First-principles data

Compound & Space group & System & experiment & Functional & Result \\
\hline
C₃HClTe₃ & P2₁/c & at a pressure of 6 GPa & - & rVV10 & calculated direct band gap 0.795 eV \\
Bi₂Si₃O₉ & P6₃/m & - & - & M11 & calculated direct band gap 10.64 eV \\
ordered InP₀.₂₅As₀.₅Sb₀.₂₅ & P4̄m2 & - & - & HSE06 & calculated direct band gap 0.337 eV \\
Sr2SnO4 & P21/c & +0.8% uniaxial strain along [010] & unstrained Sr2SnO4 (Cmce): optical gap = 4.6 eV (roughly, at an unstated temperature, by optical absorption) & PBE0 & calculated direct band gap 4.798 eV \\
Ba₂ZnSeO₆ & R3̄m & constrained to the Ba₂ZnTeO₆ lattice & - & HSE06 & calculated direct band gap 2.585 eV \\
cubic PbTiO₃ & - & - & - & HSE06 & calculated direct band gap 2.557 eV \\
Pb3SnHgSe5 & R3m & - & - & PBEsol & calculated direct band gap 0.174 eV \\
Ga₂S₂Te & I4₁md & - & - & TASK & calculated direct band gap 3.265 eV \\
C₁₁H₇AuIN & P1̄ & at a pressure of 8 GPa & - & HSE03 & calculated direct band gap 2.568 eV \\
HfSn3O8 & C222 & - & - & r2SCAN & calculated direct band gap 3.235 eV \\
KFeSe₂ & C2/c & biaxially strained by -1.5% in the (001) plane & unstrained KFeSe2 (C2/c): ordered moment = 3 μB (for Fe, moment perpendicular to chain) & HSE06 & calculated direct band gap 2.203 eV; largest atomic spin magnetic moment 3.617 μB \\
BaGe7P12 & R-3 & -2% biaxial strain in the (0001) plane & - & SCAN & calculated direct band gap 1.409 eV \\